First-principles data

Calculations on NaAg2AlCl6 (space group Fm-3m) with r²SCAN yield a formation energy of -1.15 eV/atom. Calculations on Nb3W2Mo3 (space group Immm) with GGA-PBEsol yield a density of states within about 0.2 eV of the Fermi level of 0.461 states/eV per atom, a shear modulus (Hill average) of 111.5 GPa, a Young's modulus (Hill average) of 291.8 GPa, a Poisson's ratio (Hill average) of 0.308, a longitudinal speed of sound in a polycrystal of 5.785 km/s and a transverse speed of sound in a polycrystal of 3.047 km/s. Calculations on Sc6RuTe2 (scandium ruthenium telluride) (space group P-62m) (-2.25% uniaxial strain along [1-100]) with MACE-MPA-0 (machine-learned potential) yield an energy relative to the unstrained cell of 2.076 meV/atom and a uniaxial stress, positive in tension of -1.354 GPa. Calculations on Ti4CoHg (space group P4/mmm) with r²SCAN yield a magnetic moment of 0.05 μB/atom. With LDA, we obtain for YCo3Ni2 (space group P6/mmm) (spins up-up-down) a magnetic moment of 0.00 μB/atom. With HSE06, we obtain for Li8AgAuBr6 (space group Immm) a theoretical band gap of 1.24 eV. With LDA, we obtain for the Ru-Ni-Cu compound RuNiCu (space group Imm2) (at 5 GPa) a volume of 11.3 Å³/atom. Calculations on CaInVF6 (calcium indium vanadium fluoride) (space group P312) with HSE06 yield a lattice constant a of 5.743 Å, a lattice constant c of 5.788 Å, a density of 3.212 g/cm³ and a mean distance to the nearest neighbour of 2.085 Å. Calculations on Ba6Re2N6O (space group R-3) with GGA-PBEsol yield a spin polarisation near the Fermi level of -1.15 % and a largest spin moment on one atom of 0.028 μB. Calculations on Pd3P2O8 (space group P-1) with GGA-PBEsol yield a transverse speed of sound in a polycrystal of 2.455 km/s and an elastic Debye temperature of 338.9 K. With vdW-DF3-opt1, we obtain for Hf3TiBi2As2 (space group P-3m1) (P-3m1 order with 50% unlike pairs) (remark: doubtful: it includes the strain energy of another functional's geometry) a formation energy of -0.67 eV/atom. Calculations on Ba5Sb2OSe (space group P4/mmm) (on the lattice of Ba5Bi2OSe) with GGA-PBEsol yield a median energy of the optical transitions of 3.131 eV. With GGA-PBEsol, we obtain for orthorhombic Ta3N5 (-3% uniaxial strain along [001]) a hole mass (harmonic mean over directions) of 0.455 m_e, an energy relative to the unstrained cell of 12.78 meV/atom and a uniaxial stress, positive in tension of -10.78 GPa. Calculations on the La-Zn compound LaZn2 (space group Imma) (+1.5% biaxial strain in the (010) plane) with PET-MAD-S 1.6 (machine-learned potential) yield a volume of 22.3 Å³/atom. In the lab, unstrained LaZn2 (Imma) shows a volume of 23.00 Å³/atom (diffraction). Calculations on InB4P3As2 (space group R3m) with HSE06 (remark: doubtful: it includes the strain energy of another functional's geometry) yield a formation energy of -0.07 eV/atom. With r²SCAN, we obtain for Na4Si3Ge (space group Pmm2) (+1% biaxial strain in the (010) plane, other dimensions held) a mean distance to the nearest neighbour of 2.737 Å, a shortest distance from Na to its first shell of neighbours of 3.114 Å and a longest distance from Na to its first shell of neighbours of 3.861 Å. With GFN1-xTB (tight binding), we obtain for GaB4P5 (space group R3m) a theoretical band gap of 0.50 eV. With GGA-PBEsol, we obtain for Rb2CaHgF6 (rubidium calcium mercury fluoride) (space group Fm-3m) (remark: doubtful) a hole mass (harmonic mean over directions) of 1.557 m_e. Calculations on trigonal Se with r2SCAN+D3(BJ) yield a hole mass (harmonic mean over directions) of 0.392 m_e. Measurements on it find a hole mass of 1.4 m_e (trigonal, density-of-states). Calculations on rhombohedral BiAlO3 (+2% biaxial strain in the (10-10) plane) with r²SCAN yield an electron effective mass of 0.36 m_e. Calculations on C34H54Te2 (space group P-1) with HSE06+D3 yield a volume of 8.6 Å³/atom. Calculations on HfZr3Mo2Si4 (hafnium zirconium molybdenum silicide) (space group Amm2) (+2% biaxial strain in the (001) plane, other dimensions held) with r²SCAN yield a density of states within about 0.2 eV of the Fermi level of 0.350 states/eV per atom, an energy relative to the unstrained cell of 16.43 meV/atom and a mean in-plane stress, positive in tension of 7.372 GPa. With r2SCAN-L, we obtain for Y2S3 (yttrium sulfide) (space group Fddd) (+2% biaxial strain in the (001) plane, other dimensions held) a theoretical smallest direct gap of 2.204 eV. Experimentally, unstrained Y2S3 (monoclinic, P21/m) has a band gap of 2.58 eV. Calculations on NpSi2 (space group C2/c) with rVV10 yield a density of states within about 0.4 eV of the Fermi level of 1.453 states/eV per atom and a largest spin moment on one atom of 3.303 μB. Calculations on MoRu2Ni (space group P4/mmm) with MACE-MPA-0 (machine-learned potential) yield a shear modulus (Hill average) of 127.9 GPa, a Young's modulus (Hill average) of 334.3 GPa, an elastic constant C11 of 434.1 GPa, an elastic constant C12 of 209.6 GPa, an elastic constant C13 of 233.3 GPa and an elastic constant C33 of 376.4 GPa. With EAM (force field), we obtain for Co3PtNi4 (space group Cm) a volume of 11.3 Å³/atom. With HSE06+D3, we obtain for C2MgN2Se2 (space group P21/c) (at 1.5 GPa) a longest distance from C to its first shell of neighbours of 1.163 Å and a change in volume of -11.42 %. Calculations on a sheet of BiOI (+0.75% biaxial strain in its plane) with LDA yield an ionization potential of 6.50 eV. Calculations on CuAl2-type FeGe2 (+3% uniaxial strain along [100]) with r²SCAN yield a magnetic moment of 0.61 μB/atom. Calculations on the Fe-Co-Pt compound FeCo3Pt (space group P21/m) (+0.75% biaxial strain in the (001) plane) with r²SCAN yield a theoretical band gap of 0.00 eV. With GGA-PBEsol, we obtain for rhombohedral perovskite KNbO3 a theoretical smallest direct gap of 3.014 eV. With HSE06, we obtain for Ba5Bi2OSe (space group P4/mmm) a theoretical band gap of 1.07 eV.